Calculated properties

crystal  symmetry  system  theory  remark  result  experiment
SnAuAs  #156  -  r2SCAN+SOC  -  density of states N(E) averaged over approximately E<sub>F</sub> ± 0.2 eV 0.444 states/eV per atom; average Fermi velocity 9.407 10⁵ m/s  -
MoCu<sub>2</sub>Cl<sub>6</sub>  -  2D slab  HISS  -  E<sub>vac</sub> − E<sub>VBM</sub> 7.52 eV  -
RbWCl6  R-3m  Mn substituting for W, 1 in 4  HISS  -  net spin magnetic moment per cell 5 Bohr magnetons; highest spin moment of any atom 3.391 Bohr magnetons  -
AlBAs<sub>2</sub>  #115  C<sub>B</sub>, 1 in 8  AM05  doubtful  net spin magnetic moment per cell 0.104 Bohr magnetons; highest spin moment of any atom 0.011 Bohr magnetons  -
M'-gadolinium orthotantalate  -  (0 1 0) slab, 16.4 Å film  hybrid DFT (HSE06)  doubtful: the k-points may have missed a band edge, or a crossing of bands  electron affinity χ 2.79 eV  -
GaTlK<sub>2</sub>F<sub>6</sub>  #148  H<sub>F</sub>, 1 in 18  DFT (r2SCAN)  -  ΔE<sub>sub</sub> 4.42 eV  -
Fe<sub>2</sub>Sr<sub>2</sub>OS<sub>2</sub>F<sub>2</sub>  #139  -  hybrid DFT (HSE06)  -  highest spin moment of any atom 3.432 Bohr magnetons  ordered moment = 3.3 μB (for Fe, 12 K, neutron powder diffraction)
Bi<sub>2</sub>Ag<sub>3</sub>CuO<sub>8</sub>  #2  -  hybrid DFT (HSE06)  doubtful: it includes the strain energy of another functional's geometry  formation energy -0.33 eV per atom  -
Al<sub>5</sub>Ir<sub>4</sub>Nb  #123  (1 1 0) slab, 4.2 Å film  PBEsol+DMFT  -  maximum long-time d-shell magnetic moment in the paramagnetic phase 0.083 Bohr magnetons; largest instantaneous d-electron local moment 1.762 Bohr magnetons; effective mass enhancement 1.023  -
SiO<sub>2</sub> (silicon dioxide)  #19  Mg<sub>Si</sub> (site 2 of 2), 1 in 16  DFT (r2SCAN)  -  net spin magnetic moment per cell 2 Bohr magnetons; highest spin moment of any atom 0.364 Bohr magnetons  -
PdBaSiGe2  I4mm  -  MS-B86bl  -  density of states N(E) averaged over approximately E<sub>F</sub> ± 0.4 eV 0.345 states/eV per atom  -
Sc<sub>2</sub>CS  #194  (11-20) slab, 6.8 Å film  rev-vdW-DF2  -  electron affinity χ 3.43 eV  -
NbCuAl  I4mm  (110) surface, 16.2 Å film  MS1  -  work function φ 4.15 eV  -
manganese dicyanamide  P42/mnm, #136  substitutional oxygen impurity at the nitrogen site (next to 1 C), 1 in every 24 substituted  hybrid DFT (HSE06)  not the ground state  ΔE<sub>sub</sub> -0.95 eV  -
Al<sub>3</sub>B<sub>2</sub>P<sub>4</sub>As  #8  (0 1 0) slab, 7.1 Å film  hybrid DFT (HSE06)  -  E<sub>vac</sub> − E<sub>VBM</sub> 5.87 eV  -
Ni4InSn6  I-42m  (001) surface, 4.7 Å film  optB86b-vdW  -  density of states N(E) averaged over approximately E<sub>F</sub> ± 0.2 eV 0.644 states/eV per atom  -
CuInSi2O6  R3  B substituting for Si (site 1 of 2), 1 in 8  PBEsol+U  -  net spin magnetic moment per cell 1 Bohr magnetons; highest spin moment of any atom 0.266 Bohr magnetons  -
ordered In<sub>0.6</sub>Ga<sub>0.4</sub>As<sub>0.8</sub>Sb<sub>0.2</sub>  #8  (0 1 0) slab, 4.2 Å film  vdW-DF3-opt2  -  electron affinity χ 3.86 eV  -
CdPb<sub>3</sub>Te<sub>4</sub>  #166  (11-20) slab, 4.5 Å film  DFT (PBEsol)  -  E<sub>surf</sub> 0.22 J m⁻²  -
Au<sub>6</sub>La  #15  (1 0 0) slab, 7.7 Å film  r2SCAN+SOC  doubtful  density of states N(E) averaged over approximately E<sub>F</sub> ± 0.2 eV 0.275 states/eV per atom  -
Cu<sub>8</sub>Pt<sub>3</sub>NiCo<sub>2</sub>  #5  -  DFT (r2SCAN)  doubtful: it includes the strain energy of another functional's geometry  enthalpy of mixing ΔH<sub>mix</sub> from the Immm end members CoPt<sub>2</sub>Cu<sub>4</sub> and CoNi<sub>2</sub>Cu<sub>4</sub> 3.436 meV per atom  -
tetragonal AgCs<sub>2</sub>F<sub>4</sub>  -  -  DFT (r2SCAN)  -  calculated bandgap 0.00 eV  AgCs2F4 (phase not stated): optical gap = 2.2 eV (charge-transfer absorption, optical absorption)
HgPb<sub>2</sub>S<sub>2</sub>I<sub>2</sub>  #12  (0 1 0) slab, 11.1 Å film  hybrid DFT (HSE06)  -  electron affinity χ 3.30 eV  -
RbSrCl2Br  P4/mbm  (101) surface, 4.7 Å film  GW (G0W0@r2SCAN)  -  calculated bandgap 7.84 eV  -